DFT results

compound  space group  system  functional  remark  result  lab value
Pb7Sn3  C2/m  -1% biaxial strain in the (001) plane  DFT-LDA  -  density of states within about 0.2 eV of the Fermi level 0.489 states/eV per atom  -
zircon-type ScVO4  I41/amd  -  r²SCAN  -  bulk modulus 164 GPa  bulk modulus = 178 GPa (zircon, 300 K, high-pressure powder XRD)
tetragonal SrC₂  #139  ε_biax = -3% in the (001) plane  PBEsol+D3(BJ)  -  volume 17 Å³/atom  unstrained SrC2 (I4/mmm): volume = 19.09 Å³/atom (diffraction)
KAgC2  P4/mmm  -1.5% biaxial strain in the (110) plane  PET-OMat-S (machine-learned potential)  -  lowest optical phonon at the zone centre (negative if imaginary) 64.13 cm⁻¹  -
strontium copper oxide (SrCu₂O₃)  #59  -  r²SCAN  -  volume 13 Å³/atom  -
magnesium iridium palladium germanide (Mg₄IrPdGe₂)  #187  -  MACE-MPA-0 (machine-learned potential)  -  lowest optical phonon at the zone centre (negative if imaginary) 71.79 cm⁻¹  -
RuNiCu4  P4/mmm  -  HSEsol+SOC  -  calculated band gap 0.0 eV  -
gallium gold oxide (GaAuO₃)  #65  -  DFT-LDA  doubtful: it includes the strain energy of another functional's geometry  energy of formation -1.2 eV/atom  -